Computed values

Q: What does LDA give for Ti2CCl2 MXene (remark: doubtful: it includes the strain energy of another functional's geometry)?
A: The formation energy is -1.6 eV/atom.

Task: estimate the rSCAN result for Ga4YBN6 (space group P3m1) (remark: doubtful: it includes the strain energy of another functional's geometry).
Answer: formation energy -0.6 eV/atom

Q: What does SevenNet-l3i5 (machine-learned potential) give for MoTi2TaCN3 (space group P3m1)?
A: The formation energy is -0.9 eV/atom.

Task: estimate the GGA-PBEsol result for ferroelectric LiNbO3 (space group R3c) (started as R3c) (remark: doubtful: it includes the strain energy of another functional's geometry).
Answer: formation energy -2.6 eV/atom
In the lab, LiNbO3 (R3c) shows a formation enthalpy of -1342 kJ/mol (rhombohedral, powder, 298 K, oxide melt solution calorimetry with thermochemical cycle).